formula, symmetry, system, method, result, expt.
GaSr2SbO6, R-3, -, HSE06, calculated smallest direct gap 3.39 eV; calculated energy gap including spin-orbit interaction 3.34 eV; density ρ 6.32 g cm⁻³; energy relative to competing phases 13 meV atom⁻¹, "GaSr2SbO6 (B-site ordered tetragonal double perovskite, I4/m): band gap = 3.83 eV (powder, 300 K, diffuse reflectance); GaSr2SbO6 (tetragonal, I4/m): density = 6.22 g/cm³"
SnAlMo3Nb3, Pmm2, -, r²SCAN+rVV10, "plasma frequency anisotropy ωp,mid/ωp,max along the principal axes 0.85; solar absorptance of a flat surface 39 %; T_vis (daylight, 10 nm thick film) 16 %; −ε′/ε″ (633 nm) 0.00; R at 633 nm 56 %; absolute reflectance anisotropy between polarizations at 633 nm 1 points", -
AlSiP3, Pnma, (001) slab, r²SCAN, VBM depth below vacuum 5.33 eV, -
VCrO4-III, -, -, "harmonic phonons in HSE06 (as a correction to r²SCAN's, with PBEsol+U's Born charges)", one-dimensional root-mean-square displacement of oxygen at 298 K (HSE06) 0.078 Å; O-projected mean phonon frequency ⟨ω⟩ from HSE06 477 1/cm, -
Ho2SeS2, Immm, -, HSE06, "lattice thermal conductivity κa at 300 K (Boltzmann transport, HSE06 hybrid functional) 7.09 W/(m K); HSE06 phonon thermal conductivity in the b direction at 300 K from Boltzmann transport theory 6.85 W/(m K); BTE-predicted c-direction phonon thermal conductivity κph at 300 K in HSE06 3.94 W/(m K); Λ50 at 300 K (phonon BTE, HSE06) 70.2 nm; isotopically pure mean κL at 300 K (HSE06, BTE) 6.00 W/(m K); four-phonon scattering rate normalized to the total rate for heat-carrying phonons at 300 K (BTE at the HSE06 level) 12.9 %", -
Bi2O6C4, C2/m, -, HSE06, calculated smallest direct gap 3.40 eV, -
ZnY2BaO5, Pnma, -, HSE06, calculated smallest direct gap 4.75 eV; calculated energy gap including spin-orbit interaction 4.75 eV; density ρ 6.16 g cm⁻³; energy relative to competing phases 17 meV atom⁻¹, -
Ba2GeP2, P2_1/c, (11-1) slab, r²SCAN, VBM depth below vacuum 2.91 eV, -